LDA predicts that graphite (C) (P63/mmc) (remark: without LO-TO splitting) has an ω_max(Γ) of 1617 cm^-1. Experimentally, it has a highest zone-centre phonon of 1338 cm⁻¹ (polycrystal, UV Raman).
PBE predicts that ordered In0.2Al0.8Sb (Imm2) (remark: without LO-TO splitting) has an ω_max(Γ) of 307 cm^-1.